Calculated properties

monoclinic Co₂GeS₂Se [P2₁], (001) facet, 11.1 Å film
functional: PBEsol
conduction band minimum below the vacuum level: 4.95 eV

NaInSe2 [R-3m], (11-20) surface, 5.9 Å film
functional: LDA
ionization energy: 4.82 eV

HfSiTe [P4/nmm], neutral Hf vacancy, 24-atom cell, from the pure elements
functional: optB88-vdW
remark: doubtful: it includes the strain energy of another functional's geometry
E_form: 3.97 eV

half-Heusler HfNiSn, (110) facet, 10.8 Å film
functional: PBEsol
remark: doubtful: it includes the strain energy of another functional's geometry
γ_surf: 2.16 J/m^2

trigonal W₃Mo₅N₈ [P3m1], O_N (site 5 of 8), 12.5% O
functional: PBEsol
density of states N(E) averaged over approximately E_F ± 0.4 eV: 0.463 states/eV per atom

baddeleyite TiO₂, (001) facet, 9.9 Å film
functional: LDA+U
remark: doubtful: the cells may differ in a second way, such as a distortion that only some of them made, so their differences needn't come from the stated change
ionization energy: 7.75 eV
experimental value: TiO2 (P42/mnm): ionisation energy = 7.36 eV (single crystal, (001) face, photoelectron spectroscopy)

orthorhombic SnGeSi₄ [Imm2], (010) facet, 8.0 Å film, hydrogen-capped
functional: PET-OMAD-S (machine-learned potential)
surface formation energy with respect to the bulk and H₂ molecules: 0.190 J/m^2

triclinic Ga₃Al₉O₁₆N₂ [P1], far pair
functional: MACE-MPA-0 (machine-learned potential)
defect pairing energy (negative when pairing is favourable): 0.776 eV

monoclinic Sc₄Y₃N₇ [C2/m], Zr_Sc (site 1 of 2), 1 in 12
functional: PBEsol
lattice parameter a: 10.88 Å
lattice parameter b: 3.290 Å
lattice parameter c: 9.850 Å
average distance from the dopant site to its 6 nearest neighbors: 2.260 Å
ΔV_atom/V_atom: -0.054 %

monoclinic Hf₂S₃Se [Cm]
functional: rVV10
calculated bandgap: 0.67 eV

rhombohedral BiSb [R3m], (112̄0) facet, 9.0 Å film
functional: PBE
ionization energy: 4.37 eV

monoclinic TaSnSe₄ [P2/m], sheet, 1 layer
functional: LDA
electron work function: 5.56 eV

InGaSeTe [R3m], sheet, 3 layers
functional: PBE+D3(BJ)
average nearest-neighbor distance ⟨d_NN⟩: 2.635 Å
height difference Δz between the highest and lowest atoms: 21.78 Å
mean interlayer distance: 8.277 Å

ZnWO4 [P2/c]
functional: PBEsol
atomic volume: 11.0 Å3/atom
experimental value: volume = 11.03 Å³/atom (diffraction)

monoclinic MgCdZn₈Se₁₀ [Pm]
functional: PBEsol+D3(BJ)
calculated bandgap: 1.16 eV

trigonal InGa₂Al₃N₆ [P3m1], V_Ga⁰ (site 1 of 2), 48-atom cell, from the pure elements
functional: PET-OMat-S (machine-learned potential)
E_form: 6.60 eV

rutile GeO2 [P42/mnm], (100) surface, 6.6 Å film
functional: HSE06
calculated bandgap: 3.93 eV
experimental value: bulk GeO2 (rutile, P42/mnm): band gap = 4.68 eV

orthorhombic SnGeSe₂ [Pmc2₁], sheet, 3 layers
functional: rVV10
remark: doubtful
ionization energy: 4.98 eV

Mo2GaC MAX phase [P63/mmc], under +1.2% of biaxial strain in the (0001) plane (on the ordered crystal's own axes)
functional: LDA
density of states N(E) averaged over approximately E_F ± 0.4 eV: 0.567 states/eV per atom

orthorhombic TaAlB₄ [Pmmm], V_B⁰ (site 1 of 2), 24-atom cell
functional: PBE
density of states N(E) averaged over approximately E_F ± 0.4 eV: 0.147 states/eV per atom

Sn4Ge3 [C2/m]
functional: PBEsol
calculated bandgap: 0.00 eV

InGa4P3As2 [R3m], (11-20) surface, 6.0 Å film
functional: PBE
conduction band minimum below the vacuum level: 4.70 eV

VW [Cmmm], Ti substituting for V, 25% Ti
functional: LDA
density of states N(E) averaged over approximately E_F ± 0.4 eV: 1.042 states/eV per atom

orthorhombic Sb₄Se₅S [Pmn2₁], sheet, 1 layer
functional: revPBE+D3
remark: doubtful
conduction band minimum below the vacuum level: 4.30 eV